Calculated properties

[PBE+D3(BJ)] (001)-oriented alpha-cristobalite silica surface, slab thickness = 10.6 Å: calculated smallest direct gap = 3.794 eV; vs experiment: bulk SiO2 (P42/mnm): optical gap 8.75 eV (single crystal, 290 K, optical absorption threshold)
[PET-OMAD-S (machine-learned potential)] (110)-oriented MoSi2-type PdTi2 surface, slab thickness = 6.6 Å: surface energy = 1.95 J/m²
[HSE06@PBE] Sb2SSeI2 in Pmn21, neutral S vacancy, 24-atom cell: calculated widest gap near the Fermi level = 1.892 eV, calculated gap between filled and empty levels = 1.892 eV
[rVV10] lead tin oxide PbSnO2 in I-4m2, #119, free-standing 2D crystal, thickness 1 layer: mean distance to the nearest neighbour = 2.275 Å, height between the outermost atoms = 2.506 Å, lattice constant a = 7.873 Å
[GGA-PBE] ordered Ta0.5Nb0.5C in R-3m, #166, neutral Ta vacancy (V_Ta), calculated in a cell of 28 atoms: mean outward shift of the defect site's first shell of neighbours = 0.049 Å, largest shift of a host atom = 0.118 Å
[GGA-PBE] Zr2CSe in R-3m, (11-20) surface, 5.2 Å film: calculated band gap = 0.00 eV; vs experiment: bulk Zr2CSe (211 MAX phase, hexagonal, P63/mmc): band gap 0 eV (metallic, no gap)
[SevenNet-l3i5 (machine-learned potential)] Ca3Cu2O4Cl2 in I4/mmm: volume = 14.9 Å³ per atom
[GGA-PBEsol] magnesium silicon nitride (MgSiN2), (110) surface slab, ~10 Å thick, indexed on the ordered crystal's axes, outermost Mg replaced by Hg: mean distance to the nearest neighbour = 1.789 Å, height between the outermost atoms = 8.989 Å, distance from a replaced site to the nearest atom of the rest of the film = 2.032 Å
[PBE+D3] antimony sulfoiodide (SbSI) in Pnma, #62: volume = 30.5 Å³ per atom; vs experiment: volume 29.73 Å³/atom (diffraction)
[r²SCAN] indium antimonide-I, Cd atom occupying an In lattice site (Cd_In), 1 in every 16 substituted: lattice constant a = 6.546 Å, mean distance from the doped site to its 4 nearest neighbours = 2.807 Å, change in volume per atom = -0.643 %
[r²SCAN] (100)-oriented ordered GaAs0.4Sb0.6 surface in Imm2, #44, slab thickness = 8.4 Å: mean distance to the nearest neighbour = 2.519 Å, distance between the film's outermost nuclei = 7.104 Å, shortest distance between two atoms = 2.429 Å
[PBE+D3(BJ)] NbMoSe2Te2 in P-6m2, Bi substituting for Te, 1 in 8: density of states within about 0.4 eV of the Fermi level = 0.417 states/eV per atom
[HSE06@PBE] sodium lanthanum telluride NaLaTe2 in R-3m, #166: calculated band gap = 2.08 eV
[PBE+D4] potassium strontium antimonide K5Sr2Sb3 in I4/mmm, #139: hole mass (harmonic mean over directions) = 0.496 m_e
[WC] CV2 in P-3m1, #164: density of states within about 0.4 eV of the Fermi level = 0.604 states/eV per atom
[HSE] KSn2AsBr2 in P-6m2, (11-20) surface, 8.3 Å film: ionization energy = 4.26 eV
[GGA-PBE] (0001)-oriented rhombohedral indium oxide surface, slab thickness = 7.4 Å: surface energy = 0.97 J/m²
[DFT-LDA] SnSiGe2O8 in P-1 (remark: doubtful: it includes the strain energy of another functional's geometry): energy of mixing from SnGeO4 and SiGeO4 in the P21/c structure = -8.271 meV/atom
[rev-vdW-DF2] GeBiSbTe4 in R3m, #160: formation energy = -0.15 eV per atom
[GGA-PBEsol] Al-Cu compound AlCu, (10-10) surface slab, ≈7-Å-thick layer, film plane {211} in the underlying cubic frame: work function = 4.33 eV
[r2SCAN+D3(BJ)] antimony phosphate (SbPO4) in P2_1/m, #11, free-standing 2D crystal, 2L (remark: doubtful): electron effective mass = 3.88 electron masses
[GGA-PBEsol] θ-Al2Cu in I4/mcm, (101) surface, 11.3 Å film: mean distance to the nearest neighbour = 2.490 Å, distance between the film's outermost nuclei = 9.989 Å, shortest distance between two atoms = 2.407 Å
[PET-OMAD-S (machine-learned potential)] (010)-oriented Al3GaAs3Sb surface in Cm, #8, slab thickness = 10.2 Å: surface energy = 0.68 J/m²
[rev-vdW-DF2] r-boron nitride in R3m, #160, free-standing 2D crystal, 3L (remark: doubtful): ionization energy = 6.04 eV